Simulation summary

Crystal; Space group; System; Method; Remark; ρ(300 K) [uOhm cm]; lab value
bcc molybdenum; -; +1.6% (111) biaxial strain; DFT-r2SCAN; -; 5.8; unstrained Mo (Im-3m): resistivity 5.2 μΩ cm (bulk)
AgPtNiZn; I-4m2; -; DFT-r2SCAN; -; 5.8; -
SrLa3Al8; P3m1; -; DFT-r2SCAN; -; 67.0; -
MoPt₃; I4/mmm; -; DFT-r2SCAN; -; 14.3; -
YZrSnC; P3̄m1; -; DFT-r2SCAN; doubtful; 46.0; -
Ti₆IrPd; I4/mmm; -; DFT-r2SCAN; -; 79.6; -
CuZn₂Ga; Pmm2; -; DFT-r2SCAN; -; 8.5; -
CaPtSiN; P4/nmm; -; DFT-PBEsol; -; 33.3; -
Ca₃InN; Pm3̄m; -; DFT-PBEsol; doubtful: two programs disagree under PBEsol; 31.0; -
Hf₃Ru₂Ir; P4/mmm; -; DFT-PBEsol; -; 22.6; -
ordered Hf₁.₅Zr₀.₅CN; P4mm; same cell size and shape as Hf₃TiC₂N₂; DFT-r2SCAN; -; 11.5; -
MgLaCuGa₂; I4̄m2; -; DFT-PBEsol; -; 21.1; -
ZrTiC2; P-3m1; on the lattice of ZrTiN2; DFT-PBEsol; -; 23.4; -
La2AgSi3; P-6m2; -; DFT-PBEsol; -; 54.3; -
BaMg; P4/mmm; -; DFT-PBEsol; -; 28.1; -
Ti₂RuMoN₂; Imm2; -; DFT-r2SCAN; -; 39.5; -
Ti₃Zn₂Si; P4/mmm; same cell size and shape as Ti₃Zn₂Ga; DFT-PBEsol; -; 32.5; -
Pt; I4/mmm; -; DFT-PBEsol; -; 4.3; Pt (fcc, Fm-3m): resistivity 9.83 μΩ cm (273 K)
ZnPtSn; F4̄3m; same cell size and shape as MgPtSn; DFT-PBEsol; -; 10.2; -
Y₂Ir₂Cu; Immm; -; DFT-PBEsol; -; 34.5; -
LaLuS₂; R3̄m; -; DFT-PBEsol; -; 14.6; -
Ti2TaPd3Ge3; Amm2; -; DFT-PBEsol; doubtful; 72.5; -
ordered Ta₀.₅Nb₀.₅W; Pm; -; DFT-r2SCAN; -; 7.9; -
V₂Ta₃; R3̄m; -; DFT-r2SCAN; -; 33.4; -
CaCuCN; P4/nmm; -; DFT-PBEsol; -; 32.5; -
Hf2InC; R3m; -; DFT-PBEsol; -; 12.3; Hf2InC (P63/mmc): resistivity 20 μΩ cm (polycrystal, 295 K)
IrCu₂Al₄; Cmmm; -; DFT-PBEsol; -; 9.7; -
Zr₂CO; R3̄m; uniaxial [0001] strain of -1%; DFT-PBEsol; -; 14.9; -
Co2AlGe2; P-3m1; on the lattice of Co2AlSi2; DFT-PBEsol; -; 10.1; -
PtZn₃; P6₃/mmc; -; DFT-r2SCAN; -; 8.6; -
ZrNiCuAl; P3̄m1; -; DFT-PBEsol; -; 30.3; -
IrPt; R-3m; -; DFT-r2SCAN; -; 8.8; -